CoRh3O6 [R3, rhombohedral] by r2SCAN (remark: the magnetic order is undecided) -> net magnetization 0.0 μB per atom
Sr2Bi3RuO12 [P-1, triclinic] by r2SCAN -> largest atomic magnetic moment 1.41 μ_B, magnetization 0.00 T, E(lowest non-FM order) − E(FM) -31 meV per magnetic atom
Sc2Te2S [P21/m, monoclinic] by r²SCAN+rVV10 -> net magnetization 0.0 μB per atom
HfGe2N4 [Pnma, orthorhombic] by r2SCAN -> net magnetization 0.0 μB per atom
Fe2GeO5 [P2/m, monoclinic] by HSE06 -> largest atomic magnetic moment 3.99 μ_B, magnetization 0.00 T, E(lowest non-FM order) − E(FM) -251 meV per magnetic atom
aluminum phosphate (AlPO4) [P21, monoclinic] by r2SCAN -> electronic contribution to the dielectric constant from r2SCAN 2.10; vs experiment: AlPO4 (P3221): electronic permittivity = 2.35 (along c, optical value quoted from Weber's handbook)
SnSi3 [P1, triclinic] by r2SCAN -> ΔE_f 0.0 eV atom⁻¹
Ni2FeGa [Fm-3m, cubic], (110) face by r2SCAN -> workfunction 4.8 eV
W3SiN6 [P31m, trigonal] by r2SCAN -> total DOS at the Fermi energy 0.02 per eV per atom
mercury telluride (HgTe) [Pnnm, orthorhombic] by r²SCAN+rVV10 -> net magnetization 0.0 μB per atom
Ti6Sn2O [I4/mmm, tetragonal] by r2SCAN -> ΔE_f -0.9 eV atom⁻¹
Cu7Ge8Sb5S24 [P1], (10-1) surface by r²SCAN+rVV10 (remark: may be polar) -> γ_surf 0.4 J m⁻²
MnRh3Sb4 [Pmc21, orthorhombic] by r²SCAN+rVV10 -> net magnetization 0.0 μB per atom
AlB2-type manganese diboride [P6/mmm, hexagonal], (11-22) face by r2SCAN -> workfunction 4.8 eV; vs experiment: MnB2 (P6/mmm): work function = 4.14 eV (probably effective work function, thermionic emission)
YCrRu [Imma, orthorhombic], (001) face by r2SCAN -> workfunction 3.5 eV
Mo3Co2BeC [Fd-3m] by r2SCAN -> net magnetization 0.0 μB per atom
TiGeNOF9 [P213, cubic] by DD-r²SCANH with spin-orbit coupling -> smallest vertical gap relative to the band gap E_g, both from DD-r2SCANH 0.00 eV
V8ReGe [P2/m, monoclinic] by PBEsol -> density 8.41 g/cc, E_hull (compound itself excluded from the hull) 66 meV atom⁻¹, total DOS at the Fermi energy 1.07 per eV per atom
WGaSi [P3212, trigonal] by r2SCAN -> mean atomic volume 14 Å³/atom
Mn2FeS3 [P4/nmm, tetragonal], double counting: fixed, bands: pbesol, kelvin: 600 by PBEsol+DMFT at 600 K with a fixed double counting, paramagnetic -> DMFT gap in the paramagnetic phase 0.0 eV, largest long-time local moment (z component, paramagnetic DMFT) 4.48 μ_B, maximum instantaneous local moment along a single axis (DMFT) 4.53 μ_B
Zr3Nb2Sn2Si [Ima2, orthorhombic] by r2SCAN -> rigidity modulus 70 GPa, tensile modulus 179 GPa
CaY2Po4 [P2/m] by r²SCAN+rVV10 -> rigidity modulus 22 GPa, tensile modulus 54 GPa
BiScSe3 [Pnma, orthorhombic] by r²SCAN+rVV10 -> density 6.14 g/cc, E_hull (compound itself excluded from the hull) 61 meV atom⁻¹, E_coh per atom 4.12 eV atom⁻¹
AlVO(BO3) [Pnma] by r²SCAN+U -> bulk modulus K 185 GPa
LaIn2 [Imma, orthorhombic] by r2SCAN -> largest atomic magnetic moment 0.16 μ_B, magnetization 0.05 T, absolute DOS spin polarization at E_F 3 %, E(lowest non-FM order) − E(FM) 17 meV per magnetic atom
Fe23O25 [P-1, triclinic] by r²SCAN+U -> density 5.63 g/cc, E_hull (compound itself excluded from the hull) 46 meV atom⁻¹; vs experiment: Fe0.92O (alloy, wustite, NaCl type, Fm-3m): density = 5.624 g/cm³
SbSiTe2 [P-3m1, trigonal], spin-restricted by r²SCAN+rVV10 -> density 5.52 g/cc, E_coh per atom 3.12 eV atom⁻¹, total DOS at the Fermi energy 0.049 per eV per atom
GeV4S8 [F-43m, cubic] by r2SCAN -> bulk modulus K 64 GPa; vs experiment: bulk modulus = 105 GPa (give or take 4, at room temperature, by x-ray diffraction under pressure, on a powder)
ZrSnF8 [P42/m, tetragonal] by r2SCAN -> average discharge voltage to a 1.5 V cutoff vs. Li metal 2.61 V, specific capacity for lithium down to 1.5 V 444 mAh/g, volume expansion on discharge to 1.5 V vs. Li metal -11 %
Y2Fe3Ru [R-3m], u: 5.0, double counting: fixed, bands: r2scan, kelvin: 600 by r²SCAN+DMFT at 600 K with U = 5 eV and a fixed double counting -> magnetic-ion PDOS normalized to the total DOS at the poorer DMFT gap edge (0 when the gap is absent or determined by a wide band) 0.00 %
Ti3NbGe2 [P-62m, hexagonal] by r2SCAN -> ΔE_f -0.6 eV atom⁻¹
ZnGaPO [P21/c, monoclinic] by r²SCAN+rVV10 -> mean atomic volume 16 Å³/atom